compound	symmetry	method	result	measured
Fe2O(PO4)	C2/c	HSE06	cell volume per atom 11.2 Å³/atom	volume 11.10 Å³/atom (diffraction)
monoclinic La₂ThSnS₃	#9	r2SCAN+rVV10	cell volume per atom 25.3 Å³/atom	-
AcBr3	P63/m	r2SCAN+rVV10	modulus of elasticity in shear 15 GPa; E 39 GPa	-
orthorhombic Ba₂La₄CuPtO₁₀	#65	r²SCAN	cell volume per atom 15.5 Å³/atom	-